Simulation summary

Formula  Symmetry  Method  Result  experimental value
Ti2SnO6  P-31m  r2SCAN, harmonic  lowest optical phonon at Γ (negative if imaginary) by r2SCAN -27 cm⁻¹; highest phonon at Γ without the LO shift by r2SCAN 743 cm⁻¹; lowest phonon among the waves that double the cell (negative if imaginary) by r2SCAN 48 cm⁻¹; most imaginary phonon (negative, or 0 if there is none) by r2SCAN -27 cm⁻¹; top of the phonon spectrum by r2SCAN 770 cm⁻¹  -
Pt₃Mg₂O₈  P6₃mc  r2SCAN, harmonic  lowest optical phonon at Γ (negative if imaginary) by r2SCAN 65 cm⁻¹; highest phonon at Γ without the LO shift by r2SCAN 674 cm⁻¹; lowest phonon among the waves that double the cell (negative if imaginary) by r2SCAN 42 cm⁻¹; most imaginary phonon (negative, or 0 if there is none) by r2SCAN 0 cm⁻¹; top of the phonon spectrum by r2SCAN 685 cm⁻¹; mean phonon frequency by r2SCAN 405 cm⁻¹  -
tetragonal TiCaO₃ perovskite  -  r2SCAN, harmonic  lowest optical phonon at Γ (negative if imaginary) by r2SCAN -106 cm⁻¹; highest phonon at Γ without the LO shift by r2SCAN 843 cm⁻¹; lowest phonon among the waves that double the cell (negative if imaginary) by r2SCAN -94 cm⁻¹; most imaginary phonon (negative, or 0 if there is none) by r2SCAN -106 cm⁻¹; top of the phonon spectrum by r2SCAN 843 cm⁻¹  -
MgAl2O4 spinel  Fd-3m  r2SCAN, harmonic  lowest optical phonon at Γ (negative if imaginary) by r2SCAN 266 cm⁻¹; highest phonon at Γ without the LO shift by r2SCAN 769 cm⁻¹; lowest phonon among the waves that double the cell (negative if imaginary) by r2SCAN 143 cm⁻¹; most imaginary phonon (negative, or 0 if there is none) by r2SCAN 0 cm⁻¹; top of the phonon spectrum by r2SCAN 855 cm⁻¹; mean phonon frequency by r2SCAN 473 cm⁻¹  highest zone-centre phonon = 768 cm⁻¹ (cubic spinel, single crystal, confocal Raman)
Fe₃B₂  P4/mbm  r2SCAN, harmonic  lowest optical phonon at Γ (negative if imaginary) by r2SCAN 171 cm⁻¹; highest phonon at Γ without the LO shift by r2SCAN 739 cm⁻¹; lowest phonon among the waves that double the cell (negative if imaginary) by r2SCAN 131 cm⁻¹; most imaginary phonon (negative, or 0 if there is none) by r2SCAN 0 cm⁻¹; top of the phonon spectrum by r2SCAN 739 cm⁻¹; mean phonon frequency by r2SCAN 364 cm⁻¹  -
tetragonal rutile SnO₂  -  r2SCAN, harmonic  lowest optical phonon at Γ (negative if imaginary) by r2SCAN 119 cm⁻¹; highest phonon at Γ without the LO shift by r2SCAN 764 cm⁻¹; lowest phonon among the waves that double the cell (negative if imaginary) by r2SCAN 83 cm⁻¹; most imaginary phonon (negative, or 0 if there is none) by r2SCAN 0 cm⁻¹; top of the phonon spectrum by r2SCAN 764 cm⁻¹; mean phonon frequency by r2SCAN 385 cm⁻¹  highest zone-centre phonon = 781 cm⁻¹ (Raman)
CoFe₆Ge  R3̄m  r2SCAN, harmonic  lowest optical phonon at Γ (negative if imaginary) by r2SCAN 139 cm⁻¹; highest phonon at Γ without the LO shift by r2SCAN 298 cm⁻¹; lowest phonon among the waves that double the cell (negative if imaginary) by r2SCAN 70 cm⁻¹; most imaginary phonon (negative, or 0 if there is none) by r2SCAN 0 cm⁻¹; top of the phonon spectrum by r2SCAN 309 cm⁻¹; mean phonon frequency by r2SCAN 217 cm⁻¹  -
LaHg3  P63/mmc  r2SCAN, harmonic  lowest optical phonon at Γ (negative if imaginary) by r2SCAN -6 cm⁻¹; highest phonon at Γ without the LO shift by r2SCAN 120 cm⁻¹; lowest phonon among the waves that double the cell (negative if imaginary) by r2SCAN 20 cm⁻¹; most imaginary phonon (negative, or 0 if there is none) by r2SCAN -6 cm⁻¹; top of the phonon spectrum by r2SCAN 120 cm⁻¹  -
YIn(PO4)2  I-4m2  r2SCAN, harmonic  lowest optical phonon at Γ (negative if imaginary) by r2SCAN 108 cm⁻¹; highest phonon at Γ without the LO shift by r2SCAN 1075 cm⁻¹; lowest phonon among the waves that double the cell (negative if imaginary) by r2SCAN 70 cm⁻¹; most imaginary phonon (negative, or 0 if there is none) by r2SCAN 0 cm⁻¹; top of the phonon spectrum by r2SCAN 1186 cm⁻¹; mean phonon frequency by r2SCAN 478 cm⁻¹  -
Cd3BeTe4  I-42m  r2SCAN+rVV10, harmonic  lowest optical phonon at Γ (negative if imaginary) by r2SCAN 40 cm⁻¹; highest phonon at Γ without the LO shift by r2SCAN 420 cm⁻¹; lowest phonon among the waves that double the cell (negative if imaginary) by r2SCAN 31 cm⁻¹; most imaginary phonon (negative, or 0 if there is none) by r2SCAN 0 cm⁻¹; top of the phonon spectrum by r2SCAN 430 cm⁻¹; mean phonon frequency by r2SCAN 142 cm⁻¹  -
AuY₂S  Cmcm  r2SCAN, harmonic  lowest optical phonon at Γ (negative if imaginary) by r2SCAN 44 cm⁻¹; highest phonon at Γ without the LO shift by r2SCAN 293 cm⁻¹; lowest phonon among the waves that double the cell (negative if imaginary) by r2SCAN 23 cm⁻¹; most imaginary phonon (negative, or 0 if there is none) by r2SCAN 0 cm⁻¹; top of the phonon spectrum by r2SCAN 293 cm⁻¹; mean phonon frequency by r2SCAN 148 cm⁻¹  -
Ti₂C  Fd3̄m  r2SCAN, harmonic  lowest optical phonon at Γ (negative if imaginary) by r2SCAN 224 cm⁻¹; highest phonon at Γ without the LO shift by r2SCAN 721 cm⁻¹; lowest phonon among the waves that double the cell (negative if imaginary) by r2SCAN 105 cm⁻¹; most imaginary phonon (negative, or 0 if there is none) by r2SCAN 0 cm⁻¹; top of the phonon spectrum by r2SCAN 721 cm⁻¹; mean phonon frequency by r2SCAN 379 cm⁻¹  -
SrScPt  P4/nmm  r2SCAN+rVV10, harmonic  lowest optical phonon at Γ (negative if imaginary) by r2SCAN 57 cm⁻¹; highest phonon at Γ without the LO shift by r2SCAN 276 cm⁻¹; lowest phonon among the waves that double the cell (negative if imaginary) by r2SCAN 23 cm⁻¹; most imaginary phonon (negative, or 0 if there is none) by r2SCAN 0 cm⁻¹; top of the phonon spectrum by r2SCAN 286 cm⁻¹; mean phonon frequency by r2SCAN 122 cm⁻¹  -
AlGaCu₂S₄  I4̄  r2SCAN, harmonic  lowest optical phonon at Γ (negative if imaginary) by r2SCAN 83 cm⁻¹; highest phonon at Γ without the LO shift by r2SCAN 437 cm⁻¹; lowest phonon among the waves that double the cell (negative if imaginary) by r2SCAN 68 cm⁻¹; most imaginary phonon (negative, or 0 if there is none) by r2SCAN 0 cm⁻¹; top of the phonon spectrum by r2SCAN 469 cm⁻¹; mean phonon frequency by r2SCAN 235 cm⁻¹  -
Ga₄Ru₃Ni  Pmmm  r2SCAN, harmonic  lowest optical phonon at Γ (negative if imaginary) by r2SCAN 80 cm⁻¹; highest phonon at Γ without the LO shift by r2SCAN 287 cm⁻¹; lowest phonon among the waves that double the cell (negative if imaginary) by r2SCAN 54 cm⁻¹; most imaginary phonon (negative, or 0 if there is none) by r2SCAN 0 cm⁻¹; top of the phonon spectrum by r2SCAN 293 cm⁻¹; mean phonon frequency by r2SCAN 173 cm⁻¹  -